| Compound | Space group | System | Functional | Remark | Result | expt. |
|---|---|---|---|---|---|---|
| tetragonal BaSi2 | I41/amd | - | r²SCAN | doubtful | orientationally averaged unscreened plasma frequency 2.783 eV; ab-plane unscreened plasma frequency 2.959 eV; Drude ħω_p (c-axis component) 2.392 eV | - |
| tetragonal Ca3AgIn2 | P4/mmm | - | PBEsol | - | orientationally averaged unscreened plasma frequency 5.732 eV; ab-plane unscreened plasma frequency 5.833 eV; Drude ħω_p (c-axis component) 5.525 eV; bulk resistivity × MFP, directional mean 12.59 10⁻¹⁶ Ω m²; (ρλ)_ab 12.09 10⁻¹⁶ Ω m²; ρ0 × λ (∥ c) 13.71 10⁻¹⁶ Ω m² | - |
| tetragonal TaZnSi2 | P4/mmm | - | PBEsol | - | orientationally averaged unscreened plasma frequency 7.127 eV; ab-plane unscreened plasma frequency 6.828 eV; Drude ħω_p (c-axis component) 7.692 eV; bulk resistivity × MFP, directional mean 7.198 10⁻¹⁶ Ω m²; (ρλ)_ab 7.781 10⁻¹⁶ Ω m²; ρ0 × λ (∥ c) 6.261 10⁻¹⁶ Ω m² | - |
| WC-type NbN | - | applied [11-20]–[1-100] shear of +1.5% | PBEsol | doubtful | orientationally averaged unscreened plasma frequency 1.666 eV | NbN (Fm-3m): plasma energy 9.15 eV (film, Drude-Lorentz fit to a published dielectric function) |